Crystal	Space group	Case	Theory	Remark	top zone-centre optical mode [cm^-1]	experiment
cooperite (PtS)	-	under 4 GPa pressure	PBEsol	without LO-TO splitting	494	-
LiZnN	F-43m	at 5 GPa	LDA	without LO-TO splitting	523	-
B2 GaCo	-	-	PET-OMat-S (machine-learned potential)	without LO-TO splitting	227	-
Mo2CGe	P-6m2, no. 187	-	PBEsol	without LO-TO splitting	588	-
RbScS2	R-3m	-	PET-OMAD-S (machine-learned potential)	without LO-TO splitting	329	-
AlCo2W	P4/mmm, no. 123	-	r2SCAN	without LO-TO splitting	369	-
Hf2ZrC3	Immm, no. 71	-	PBEsol	without LO-TO splitting	635	-
AlCu2Pt	Fm-3m, no. 225	-	PET-OMAD-S (machine-learned potential)	without LO-TO splitting	257	-
Zr2P2S	P-3m1	-	PBEsol	doubtful: it relaxed to a cell whose proportions differ from the given one's by over 8%; without LO-TO splitting	333	-
Bi2Mg2Ba	P-3m1, no. 164	-	PBEsol	without LO-TO splitting	225	-
TaRuCo2	P4/mmm	-	r2SCAN	without LO-TO splitting	241	-
InSc2N3	I4/mmm, no. 139	+0.75% isotropic strain within the (001) plane	PBEsol	without LO-TO splitting	576	-
ZnCdO2	P-4m2, no. 115	-	PBEsol	without LO-TO splitting	495	-
theta-TaN	P-6m2	+2.25% uniaxial strain along [1-100], other dimensions held	PBEsol	without LO-TO splitting	533	-
Ti2VCN2	I4mm	-	PET-OMAD-S (machine-learned potential)	without LO-TO splitting	680	-
Pt2GeSi	P4/mmm	on the lattice of Ru2GeSi	PBEsol	without LO-TO splitting	372	-
pyrite-type MgTe2	Pa-3, no. 205	-	PBEsol	without LO-TO splitting	227	-
W2TaTi	P4/mmm, no. 123	-	PBEsol	without LO-TO splitting	268	-
hexagonal ZnS	-	+1.5% isotropic strain within the (0001) plane	PET-OMat-S (machine-learned potential)	without LO-TO splitting	320	unstrained ZnS (F-43m): highest zone-centre phonon = 278 cm⁻¹ (at 16 K, by Raman scattering)
AlCuAg	P3m1, no. 156	-	r2SCAN	without LO-TO splitting	292	-
VHf3N4	Pm-3m, no. 221	-	PET-OMat-S (machine-learned potential)	not the ground state; without LO-TO splitting	529	-
AlCu2Co	P4/mmm, no. 123	-	PBE	without LO-TO splitting	307	-
Ti2CAs	R-3m	-	PBEsol	without LO-TO splitting	597	-
rock-salt NbC	Fm-3m	+1.6% biaxial strain in the (111) plane	PET-OMat-S (machine-learned potential)	without LO-TO splitting	469	unstrained NbC (Fm-3m): zone-centre TO phonon = 17 THz, or 567 cm⁻¹ (zone-centre optical mode, TO and LO not distinguished)